Calculated properties

With DFT (r2SCAN), we obtain for Hf2TiZr6Ag3 (Cmmm, no. 65) (under biaxial strain of +3% in the (001) plane) (remark: without LO-TO splitting) a top optical phonon of 211 cm⁻¹.

Calculations on AlPSe3 (C2/m, no. 12) with rVV10 yield a lowest optical phonon at the zone centre (negative if imaginary) of 42.67 cm⁻¹.

Calculations on Mg3Sb2O8 (R-3m, no. 166) with DFT-PBEsol (remark: doubtful) yield a hole mass (harmonic mean over directions) of 0.812 m_e.

With DFT (r2SCAN), we obtain for SrReGe (P4/nmm, no. 129) a volume of 25.7 Å³ per atom.

With hybrid DFT (HSE06), we obtain for Sn5Si2C (P3m1, no. 156) (pressure: 8 GPa) a density of states within about 0.2 eV of the Fermi level of 0.111 states/eV per atom.

With AM05, we obtain for LaZrPd2Sb2 (P-3m1, no. 164) (remark: doubtful: the average over energy may be far from the value at the Fermi level itself, and can even change the other way) a density of states within about 0.2 eV of the Fermi level of 0.543 states/eV per atom.

With DFT (r2SCAN), we obtain for LaRh2B2N (I4/mmm) a density of 8.364 g/cm³, a mean distance to the nearest neighbour of 1.922 Å, a lattice constant a of 3.904 Å, a lattice constant c of 9.910 Å and a mean distance from the Rh site to its 4 nearest neighbours of 2.203 Å.

With DFT (r2SCAN), we obtain for AgHg2GaSeS3 (Cm) a highest zone-centre vibration of the computed cell of 328.9 cm⁻¹ and an energy of mixing from AgHg2GaSe4 and AgHg2GaS4 in the I-42m structure of 2.501 meV/atom.

With OFR2, we obtain for CdZn3SeS2Te (Cm) an energy of mixing from CdZn3S3Te and CdZn3Se3Te in the Cm structure of 5.823 meV/atom.

With DD-r2SCANH, we obtain for ordered PbHg2Se1.5S1.5 (P1, no. 1) (under biaxial strain of +3% in the (001) plane) a calculated band gap of 2.08 eV.

With MACE-MPA-0 (machine-learned potential), we obtain for MnPt8 (I4/mmm, no. 139) a shear modulus (Hill average) of 68.95 GPa, a Young's modulus (Hill average) of 188.9 GPa, an elastic constant C11 of 344.9 GPa, an elastic constant C12 of 172.8 GPa, an elastic constant C13 of 212.2 GPa and an elastic constant C33 of 295.0 GPa.

Calculations on MgYCuP2 (P3m1) with r2SCAN+SOC yield a calculated band gap of 0.39 eV.

Calculations on SbPO4 (Cmcm, no. 63) with r2SCAN+D3(BJ) yield a volume of 13.6 Å³ per atom.

Calculations on K2CdCl4 (C2/m, no. 12) with hybrid DFT (HSE06) yield an energy of formation of -1.73 eV per atom.

Calculations on rock-salt ZnO (Fm-3m) (-1.5% uniaxial strain along [111]) with HISS yield a calculated smallest direct gap of 5.072 eV. Experimentally, unstrained ZnO (wurtzite, P63mc) has a band gap of 3.2 eV.

Calculations on B-Ta2O5 with SOGGA yield a mean electronic relative permittivity of 5.712 and a long-wavelength refractive index (mean over directions) of 2.390. As measured, Ta2O5 (phase not stated) has an electronic permittivity of 4.84 (from refractive index squared) and a refractive index of 2.28 (at 400 nm).

Calculations on CrB-type CaSi (Cmcm) with DFT (r2SCAN) yield a volume of 23.7 Å³ per atom. When CaSi (Cmcm) is measured, the volume is 24.22 Å³/atom (diffraction).

With DFT (LDA), we obtain for ordered In0.2Ga0.8P0.6As0.4 (R3m, no. 160) a hole mass (harmonic mean over directions) of 0.130 m_e.

Calculations on ordered Sc0.25In0.5Al0.25N (R-3m, no. 166) with DFT-PBEsol yield an elastic constant C13 of 99.05 GPa, an elastic constant C33 of 409.0 GPa, an elastic constant C44 of 100.3 GPa, a Poisson's ratio (Hill average) of 0.259, a longitudinal speed of sound in a polycrystal of 7.348 km/s and a transverse speed of sound in a polycrystal of 4.191 km/s.

Calculations on PbSi2 (P2/m, no. 10) with DFT-PBEsol yield a volume of 25.8 Å³ per atom.

With DFT (r2SCAN), we obtain for Hf4Ni (I4/m) (at 6 GPa) (remark: without LO-TO splitting) a top optical phonon of 162 cm⁻¹.

Calculations on MgLa2SnO6 (R-3) with hybrid DFT (HSE06) yield a calculated smallest direct gap of 6.165 eV.

Calculations on WAlO4 (C2/m, no. 12) (shear strain of +1.5% between the [100] and [010] directions) with hybrid DFT (HSE06) yield a lowest optical phonon at the zone centre (negative if imaginary) of 160.1 cm⁻¹.

With TPSS, we obtain for Bi2O2Te (I4/mmm, no. 139) a density of states within about 0.2 eV of the Fermi level of 0.055 states/eV per atom.

Calculations on MgPbF6 (Fm-3m, no. 225) with MS0 yield a volume of 16.5 Å³ per atom. Experimentally, MgPbF6 (R-3) has a volume of 13.88 Å³/atom (diffraction).

Calculations on NaGaTe2 (P-3m1, no. 164) with DFT-PBEsol yield a calculated band gap of 0.00 eV.

With WC, we obtain for NbRuSi (P-6m2, no. 187) (keeping the NbRuGe lattice) a density of states within about 0.2 eV of the Fermi level of 0.554 states/eV per atom and a mean Fermi velocity of 5.199 10⁵ m/s.

With hybrid DFT (HSE06), we obtain for CaCl4 (P-1, no. 2) (keeping the SrCl4 lattice) a calculated smallest direct gap of 4.130 eV.

With HISS, we obtain for TiMoGeC3 (P3m1) (-1.6% biaxial strain in the (0001) plane) a volume of 12.1 Å³ per atom.

Calculations on β-MoGe2 (I4/mmm) (-2.4% uniaxial strain along [100]) with DFT (r2SCAN) yield a volume of 14.8 Å³ per atom. In experiments on unstrained MoGe2 (Pnma), the volume is 15.65 Å³/atom (diffraction).

Calculations on AlTiTa (P4/nmm, no. 129) with DFT (r2SCAN) yield a volume of 17.0 Å³ per atom.

With DFT (r2SCAN), we obtain for RhCo2Sn (P4/mmm, no. 123) a calculated band gap of 0.00 eV.